Simulation summary

BaTiTe$_{2}$H$_{2}$ [Pmm2], point defect V$_\text{Te}$[0] (10-fold site), under +0.75% of biaxial strain in the (100) plane (on the ordered crystal's own axes), 24-atom cell | HSEsol | calculated widest gap near the Fermi level: 0.216 eV | calculated gap between filled and empty levels: 0.216 eV
LaCu$_{2}$Ni$_{3}$ intermetallic [P6/mmm] | DFT-PBE (remark: doubtful: it includes the strain energy of another functional's geometry) | energy of mixing from LaNi5 and LaCu5 in the P6/mmm structure: -30.07 meV/atom
boron antimonide, point defect V$_\text{B}$[0] in a sheet, 32-atom cell | DFT-PBE (remark: doubtful: the moment doesn't fit the electron count, so bands are partly filled on this k-mesh) | net spin moment of the cell: 1.489 μB | largest spin moment on one atom: 0.242 μB
CdHgZnTe3 [Imm2], (010) surface, 9.2 Å film | HSE06@PBE | electron affinity: 3.84 eV
CoAl$_{2}$ intermetallic [P2/m] | DFT (LDA) (remark: doubtful: it includes the strain energy of another functional's geometry) | formation energy: -0.36 eV/atom
CdZnSSe [P3m1] | DFT-HSE06 | calculated band gap: 1.63 eV [expt.: Cd0.5Zn0.5S0.5Se0.5 (wurtzite, P63mc): band gap = 2.45 eV (film, 300 K, optical transmission)]
Mo$_{2}$SSe$_{2}$Te [P3m1] | rev-vdW-DF2 | calculated widest gap near the Fermi level: 0.432 eV | calculated gap between filled and empty levels: 0.432 eV
InGaSe2 [P63mc], sheet, 3 layers | HSE06@PBE (remark: doubtful) | ionization potential: 5.98 eV
(1 1 0) ZrTiGe$_{2}$Si$_{2}$ surface [F222], 4.4 Å film | DFT-r2SCAN | density of states within about 0.2 eV of the Fermi level: 0.428 states/eV per atom
MoSeTe [Pmn2$_{1}$], two-dimensional crystal, 2 layers | rVV10 (remark: doubtful) | electron affinity: 4.98 eV
M'-yttrium tantalate | vdW-DF2 (remark: doubtful: it includes the strain energy of another functional's geometry) | formation energy: -3.66 eV/atom [expt.: formation enthalpy = -2067 kJ/mol (M' monoclinic, powder, 298 K, oxide melt solution calorimetry with literature oxide enthalpies)]
trigonal tellurium [P3$_{1}$21] | MACE-MPA-0 (machine-learned potential) (remark: doubtful: it relaxed to a cell whose proportions differ from the given one's by over 8%) | volume: 32.6 Å³/atom [expt.: volume = 33.99 Å³/atom (diffraction)]
GeSiO4 [P21/c] | DFT-r2SCAN | calculated smallest direct gap: 3.374 eV
TaMoS$_{2}$Se$_{2}$ [P$\bar{6}$m2], point defect Se$_\text{S}$[0], 24-atom cell | PBE+D3(BJ) | mean outward shift of the defect site's first shell of neighbours: 0.054 Å | largest shift of a host atom: 0.056 Å
(11$\bar{2}$0) Ge$_{2}$SbAuTe$_{5}$ surface [P3m1], 8.6 Å film | DFT-PBEsol | electron affinity: 4.30 eV
tantalum disilicide, (001)-oriented film, about 9 Å thick | DFT-PBE | lattice constant a: 4.801 Å | lattice constant b: 4.897 Å | mean distance to the nearest neighbour: 2.589 Å | height between the outermost atoms: 6.781 Å